Simulation summary

Ba3NiSb2O9 (P-3m1), neutral O vacancy (next to 1 Ni and 1 Sb), 30-atom cell by r²SCAN -> calculated max. energy gap near EF 0.232 eV, calculated energy gap between occupied and unoccupied states 0.232 eV
SrBiO2Cl (P21/m) by DD-RSH-CAM -> calculated max. energy gap near EF 5.970 eV, calculated energy gap between occupied and unoccupied states 5.970 eV [experiment: SrBiO2Cl (Cmcm): band gap 3.5 eV (powder)]
In3GaAl4P8 (P3m1) by DSH -> calculated max. energy gap near EF 1.875 eV, calculated energy gap between occupied and unoccupied states 1.875 eV
Al₉Ga₁₅Se₁₂PS₁₁ (#157) by HSE06+D3(BJ) -> calculated max. energy gap near EF 0.790 eV, calculated energy gap between occupied and unoccupied states 0.097 eV, maximum local spin moment 0.235 μ_B